1. FMoO₅V (#4): r2SCAN volume 12.8 Å3/atom
2. GaP₂Rb (#4): r2SCAN volume 26.3 Å3/atom
3. CoPt (#51): r2SCAN volume 13.4 Å3/atom; vs measured: CoPt (P4/mmm): volume 13.34 Å³/atom (diffraction)
4. N₃ScTi₃ (#221): r2SCAN volume 11.4 Å3/atom
5. P₂SSc₃ (#71): r2SCAN volume 18.5 Å3/atom
6. LiNbIr6 (P-6m2): r2SCAN volume 14.3 Å3/atom
7. O₈Sn₃Ti (#7): HSE06 volume 11.6 Å3/atom
8. BiF₃ (#194): r2SCAN volume 12.9 Å3/atom; vs measured: BiF3 (Fm-3m): volume 12.10 Å³/atom (295 K, diffraction)
9. Si₂Tc₄Y (#65): r2SCAN+rVV10 volume 16.2 Å3/atom
10. BrF₅MoTl₃ (#8): r2SCAN+U volume 22.0 Å3/atom
11. BeCo₂Fe (#123): r2SCAN volume 10.2 Å3/atom
12. PtRu (#187): PBEsol volume 14.2 Å3/atom